We ran r2SCAN on Ge₂O₆ScTa (Amm2, no. 38) and found that its average volume per atom is 13.4 Å³ per atom. We ran PET-MAD-S 1.6 (machine-learned potential) on ScSeF (Cmcm) and found that its average volume per atom is 18.4 Å³ per atom. We ran PET-MAD-S 1.6 (machine-learned potential) on Pb₂S₃Zn (Cmcm, no. 63) and found that its average volume per atom is 23.7 Å³ per atom. When Sc2TaNbO8 (P2) is calculated with HSE06, the average volume per atom is 11.6 Å³ per atom. We ran r2SCAN+rVV10 on CoLa₂MnSi₆ (Amm2, no. 38) and found that its average volume per atom is 17.0 Å³ per atom. We ran PBEsol on Al₂Ge₃Hf₄Si (Cm, no. 8) and found that its average volume per atom is 17.1 Å³ per atom. When Nb₁₀PbSi (C2/m, no. 12) is calculated with PBEsol, the average volume per atom is 17.6 Å³ per atom. When Ir₃V (Pm3̄m, no. 221) (at 9 gigapascals) is calculated with HSE06, the average volume per atom is 13.3 Å³ per atom. Experiment gives Ir3V (Pm-3m) at ambient pressure a volume of 13.85 Å³/atom (diffraction). We ran PET-MAD-S 1.6+D3(BJ) (machine-learned potential) on AsHg₂I₂ (P1̄, no. 2) (at 6 gigapascals) and found that its average volume per atom is 27.7 Å³ per atom. We ran PBEsol on AsB₅N₃P (Imm2, no. 44) (biaxially strained by +1.5% in the (100) plane) and found that its average volume per atom is 8.5 Å³ per atom. We ran PBEsol on Sr2MgSb2 (Cmc21) (-2.4% uniaxial strain along [001]) and found that its average volume per atom is 32.6 Å³ per atom. When InNi₃ (Pm3̄m, no. 221) is calculated with PET-OMat-S (machine-learned potential), the average volume per atom is 13.0 Å³ per atom. We ran PET-MAD-S 1.6+D3(BJ) (machine-learned potential) on Mg4HgS2Se3 (R3m) and found that its average volume per atom is 25.1 Å³ per atom. When CsMg4PAs2 (P4/mmm) (at 3 GPa) is calculated with r2SCAN, the average volume per atom is 24.2 Å³ per atom. We ran HSE06 on monoclinic wolframite-type CuWO4 (P2/c) (+3% biaxial strain in the (010) plane) (remark: not the ground state) and found that its average volume per atom is 11.4 Å³ per atom. As measured, unstrained CuWO4 (P-1) has a volume of 11.02 Å³/atom (diffraction). When Y2RuP (Amm2) is calculated with BEEF-vdW, the average volume per atom is 21.0 Å³ per atom. When AlHSnSr (P3m1, no. 156) is calculated with PET-OMat-S+D3(BJ) (machine-learned potential), the average volume per atom is 21.6 Å³ per atom. When GeLaNi (I4₁md, no. 109) is calculated with HSE12s, the average volume per atom is 21.1 Å³ per atom. When Al₂CaO₄ (P2₁/m, no. 11) is calculated with HSE06, the average volume per atom is 10.3 Å³ per atom. When Al2CaO4 (P21/c) is measured, the volume is 12.73 Å³/atom (diffraction). When Co₃Ge₂Mn₃SiZr₃ (Imm2, no. 44) is calculated with r2SCAN, the average volume per atom is 13.3 Å³ per atom. We ran PBEsol on Bi₄CdGa₄Te (R3m, no. 160) and found that its average volume per atom is 32.2 Å³ per atom. When rock-salt LuSe (Fm-3m) is calculated with PET-OMat-S (machine-learned potential), the average volume per atom is 22.4 Å³ per atom. Measurements on it find a volume of 21.67 Å³/atom (diffraction). When TiSe2I2 (C2/m) is calculated with r2SCAN+D3(BJ)-ATM, the average volume per atom is 30.5 Å³ per atom. We ran r2SCAN on Ge2BiAsTe5 (Cm) and found that its average volume per atom is 31.9 Å³ per atom.